First-principles data

Crystal & Space group & System & experiment & Theory & Remark & Result \\
\hline
DyBi₂O₄Cl & P4/mmm & - & - & PBE & - & maximum site-projected spin moment 4.830 μB \\
A-type Y2O3 & P-3m1 & at 5 GPa & - & PBE & - & average electron effective mass 0.81 m_0 \\
fcc Sn & - & - & - & PBE & - & D(EF) 0.563 states/eV per atom \\
BaHgS₂ & R3̄m & - & - & PBEsol & - & orientationally averaged effective hole mass (harmonic average) 0.793 m_0; G_VRH 3.33 GPa; E_Hill 9.61 GPa; stiffness matrix element C11 30.06 GPa; stiffness matrix element C12 20.49 GPa; stiffness matrix element C13 25.15 GPa \\
HfTa7N8 & Cmmm & - & - & PBEsol & - & mean density of states in a window of roughly ±0.4 eV centred on EF 0.393 states/eV per atom \\
ferroelectric LiTaO3 & R3c & +1% biaxial strain in the (0001) plane & unstrained LiTaO3 (R3c): volume = 10.56 Å³/atom (diffraction) & PET-MAD-S 1.6 (machine-learned potential) & - & cell volume per atom 10.6 A^3/atom \\
BeBr₂ & Ibam & - & volume = 26.77 Å³/atom (diffraction) & PBE+D3(BJ) & - & cell volume per atom 26.3 A^3/atom \\
hcp In & P6₃/mmc & - & In (fct, I4/mmm): bulk modulus = 41.1 GPa & PBE & - & B0 34 GPa \\
InGaS₃ & Cm & - & - & LDA & - & average electron effective mass 0.17 m_0 \\
Pt₅Rh₃ & I4/mmm & +1% (001) biaxial strain & - & PET-OMat-S (machine-learned potential) & - & E_strain 2.295 meV/atom; direction-averaged in-plane stress σip (positive for tension) 2.362 GPa \\
MgGd₄Ga₁₂ & Im3̄m & - & - & PBE+U & - & net magnetization 0.00 μB/atom \\
SnSi₂ & P6/mmm & - & - & rSCAN & doubtful: it includes the strain energy of another functional's geometry & total energy with respect to the C2/m structure 482.9 meV/atom \\
MoSSe & - & sheet, -3% in-plane biaxial strain & - & r²SCAN & - & ionization potential (IP) 5.68 eV \\
Sr₄ScNbSe₈ & C2/m & - & - & MACE-MPA-0 (machine-learned potential) & without LO-TO splitting & highest optical phonon frequency at Γ 276 1/cm \\
Cd₂Sc₂InGaO₈ & C2/m & -2% (010) biaxial strain & - & PET-OMat-S (machine-learned potential) & - & E_strain 7.971 meV/atom; direction-averaged in-plane stress σip (positive for tension) -4.742 GPa \\
In₄Al₂N₃P₃ & Cm & +2.25% shear, axes [010] and [100] & - & PET-OMat-S (machine-learned potential) & - & E_strain 1.177 meV/atom; σ_shear 0.878 GPa \\
GaAl₂N₃ & Immm & uniaxially strained by +0.8% along [100] & - & LDA & - & cell volume per atom 8.5 A^3/atom \\
Li₂Au & I4/mcm & - & - & PET-MAD-S 1.6 (machine-learned potential) & - & lowest Γ-point phonon frequency excluding acoustic modes (imaginary reported as negative) 62.59 1/cm \\
BaTiTe₂H₂ & Pmm2 & +2.25% biaxial strain parallel to (100), zero out-of-plane strain & - & SevenNet-0 (machine-learned potential) & - & lowest Γ-point phonon frequency excluding acoustic modes (imaginary reported as negative) -598.5 1/cm \\
β-Zn2V2O7 & C2/m & at 12 GPa & Zn2V2O7 (C2/m) at ambient pressure: volume = 12.71 Å³/atom (diffraction) & PBE & - & cell volume per atom 11.4 A^3/atom \\
La2NCl3 & Ibam & -0.5% biaxial strain in the (001) plane & - & HSE06@PBE & - & computed minimum vertical band gap 4.645 eV \\
Sn₂WMoS₈ & Pmm2 & uniaxially strained by +1.5% along [100] & - & LDA & - & mean density of states in a window of roughly ±0.4 eV centred on EF 0.327 states/eV per atom \\
MgSr₂TeO₆ & Fm3̄m & fixed MgBa₂TeO₆ cell & - & HSE06 & - & computed minimum vertical band gap 3.800 eV \\
SnGeO₂ & P4/nmm & - & - & vdW-DF-cx & without LO-TO splitting & highest optical phonon frequency at Γ 521 1/cm \\
CoPt₂Ni₂Si₄ & P3m1 & - & - & SevenNet-0 (machine-learned potential) & - & enthalpy of formation -0.41 eV/atom \\
LaAlMnO₅ & P3₁ & - & - & PBE+U & - & cell volume per atom 13.9 A^3/atom \\
GeSc₂Te₄ & R3̄m & - & - & HSE06 & - & computed minimum vertical band gap 1.543 eV \\
Sr₃O₂S & P3̄m1 & - & - & HSEsol & - & computed minimum vertical band gap 3.720 eV \\
NiAuSn₈ & C222 & - & - & PBEsol & - & theoretical density 8.520 g/cm3; average nearest-neighbor distance ⟨dNN⟩ 2.712 angstrom; lattice constant a 6.401 angstrom; lattice parameter b 11.42 angstrom; length of lattice vector c 6.427 angstrom; average Ni-site bond length (8 nearest neighbors) 2.697 angstrom \\
Ge₂N₂O & Cmc2₁ & - & volume = 13.68 Å³/atom (diffraction) & SevenNet-0 (machine-learned potential) & - & cell volume per atom 14.3 A^3/atom \\
WMo3S4Se4 & P3m1 & +2.4% biaxial strain in the (0001) plane & - & PBE+D3(BJ) & - & cell volume per atom 19.2 A^3/atom \\
chalcopyrite CuInSe2 & I-42d & +3% uniaxial strain along [110] & - & PBE & - & E_strain 3.921 meV/atom; stress along the uniaxial loading direction (positive for tension) 1.730 GPa \\